Computed values

| Formula | Symmetry | Case | Method | Remark | Result | expt. |
|---|---|---|---|---|---|---|
| AlCu2Mo | F-43m | - | RPBE | - | density of states N(E) averaged over approximately E_F ± 0.2 eV 0.752 states/eV per atom; mean magnitude of the group velocity on the Fermi surface 2.975 10⁵ m/s; spin polarisation in the vicinity of the Fermi level 10.46 %; maximum spin magnetic moment on a single atom 1.327 μ_B | - |
| hcp Ni | - | - | LAK | - | density of states N(E) averaged over approximately E_F ± 0.2 eV 1.050 states/eV per atom; mean magnitude of the group velocity on the Fermi surface 3.440 10⁵ m/s; spin polarisation in the vicinity of the Fermi level -76.41 %; maximum spin magnetic moment on a single atom 0.764 μ_B | Ni (fcc, Fm-3m): ordered moment = 0.6 μB (for Ni, 0 K, neutron diffraction) |
| beta-Co | - | - | PBE | - | density of states N(E) averaged over approximately E_F ± 0.2 eV 1.140 states/eV per atom; mean magnitude of the group velocity on the Fermi surface 3.850 10⁵ m/s; spin polarisation in the vicinity of the Fermi level -73.31 %; maximum spin magnetic moment on a single atom 1.707 μ_B | Co (cubic close-packed (fcc), nanocrystalline, Fm-3m): ordered moment = 1.8 μB (film, 21.6 nm, for Co, 300 K, SQUID magnetometry) |
| AuPd3 | Pm-3m | cell parameters taken from Ag3Au | PBEsol | - | density of states N(E) averaged over approximately E_F ± 0.2 eV 1.454 states/eV per atom | - |
| ordered Hf0.5Ti0.5Ge | Pmma | uniaxial strain ∥ [001]: -2.4% | TPSS | - | density of states N(E) averaged over approximately E_F ± 0.2 eV 0.477 states/eV per atom | - |
| Bi2SbS3 | P-3m1 | cell parameters taken from Bi2SbSe3 | revTPSS | - | density of states N(E) averaged over approximately E_F ± 0.2 eV 0.605 states/eV per atom | - |
| Zr2CN | P4/mmm | - | LDA | - | density of states N(E) averaged over approximately E_F ± 0.2 eV 0.251 states/eV per atom; mean magnitude of the group velocity on the Fermi surface 7.945 10⁵ m/s; Voigt–Reuss–Hill shear modulus 192.4 GPa; modulus of elasticity (Hill average) 465.2 GPa; elastic stiffness coefficient c11 512.4 GPa; elastic stiffness coefficient c12 174.4 GPa | - |
| MoTiSe2Te2 | P-6m2 | cell parameters taken from WMoSe2Te2 | LDA | - | density of states N(E) averaged over approximately E_F ± 0.2 eV 0.503 states/eV per atom | - |
| L12 Tl3Y | - | - | LDA | doubtful | density of states N(E) averaged over approximately E_F ± 0.2 eV 0.438 states/eV per atom | - |
| Pt2TiLi | Fm-3m | - | PBEsol | - | density of states N(E) averaged over approximately E_F ± 0.2 eV 0.651 states/eV per atom; mean magnitude of the group velocity on the Fermi surface 4.931 10⁵ m/s | - |
| PtPdNi2Ge4 | Pm | +1.5% shear strain between [100] and [010] | revTPSS | - | density of states N(E) averaged over approximately E_F ± 0.2 eV 0.347 states/eV per atom | - |
| IrCaO3 | Cmcm | - | PBEsol | - | density of states N(E) averaged over approximately E_F ± 0.2 eV 0.568 states/eV per atom; spin polarisation in the vicinity of the Fermi level -9.57 %; maximum spin magnetic moment on a single atom 0.230 μ_B | - |
| NbTi2N3 | Immm | - | WC | - | density of states N(E) averaged over approximately E_F ± 0.2 eV 0.421 states/eV per atom | - |
| Hf2V | P-6m2 | - | revPBE | - | density of states N(E) averaged over approximately E_F ± 0.2 eV 1.002 states/eV per atom; mean magnitude of the group velocity on the Fermi surface 2.754 10⁵ m/s | - |
| ordered Hf0.4Zr0.6N | C2/m | under +3% shear between [001] and [010] | r2SCAN | - | density of states N(E) averaged over approximately E_F ± 0.2 eV 0.309 states/eV per atom | - |
| NbTi3Si3Ge | Pm | - | LAK | - | density of states N(E) averaged over approximately E_F ± 0.2 eV 0.514 states/eV per atom | - |
| PtSb | P63/mmc | cell parameters taken from PtBi | PBE | - | density of states N(E) averaged over approximately E_F ± 0.2 eV 0.512 states/eV per atom; mean magnitude of the group velocity on the Fermi surface 7.709 10⁵ m/s; Voigt–Reuss–Hill shear modulus 21.64 GPa; modulus of elasticity (Hill average) 59.07 GPa; elastic stiffness coefficient c11 103.9 GPa; elastic stiffness coefficient c12 52.90 GPa | - |
| rutile IrO2 | - | - | r²SCAN+D3(BJ)-ATM | - | density of states N(E) averaged over approximately E_F ± 0.2 eV 0.469 states/eV per atom; Voigt–Reuss–Hill shear modulus 107.5 GPa; modulus of elasticity (Hill average) 288.5 GPa; elastic stiffness coefficient c11 341.1 GPa; elastic stiffness coefficient c12 285.8 GPa; elastic stiffness coefficient c13 215.1 GPa | - |
| Pb2Co3Fe3C2 | Pmmm | +1.5% (100) biaxial strain, out-of-plane dimension fixed | PBEsol | - | density of states N(E) averaged over approximately E_F ± 0.2 eV 0.937 states/eV per atom; spin polarisation in the vicinity of the Fermi level -20.68 %; maximum spin magnetic moment on a single atom 1.696 μ_B; strain-induced change in total energy 5.026 meV/atom; average in-plane stress (tensile positive) 5.598 GPa | - |
| Be3ZnO3Te | Pm | - | rSCAN | - | density of states N(E) averaged over approximately E_F ± 0.2 eV 0.077 states/eV per atom | - |
| Hf | Fm-3m | - | PW91 | - | density of states N(E) averaged over approximately E_F ± 0.2 eV 1.304 states/eV per atom; mean magnitude of the group velocity on the Fermi surface 4.870 10⁵ m/s | - |
| Cr3GeP | P-421m | - | PBEsol | - | density of states N(E) averaged over approximately E_F ± 0.2 eV 0.611 states/eV per atom; spin polarisation in the vicinity of the Fermi level 38.17 %; maximum spin magnetic moment on a single atom 1.697 μ_B | - |
| VTi3Si4 | Pm | under 15 GPa | PBE | - | density of states N(E) averaged over approximately E_F ± 0.2 eV 0.501 states/eV per atom | - |
| Co3Ru3TiTa | P4mm | -3% biaxial strain parallel to (001) | r2SCAN | - | density of states N(E) averaged over approximately E_F ± 0.2 eV 1.060 states/eV per atom; strain-induced change in total energy 25.81 meV/atom; average in-plane stress (tensile positive) -11.02 GPa | - |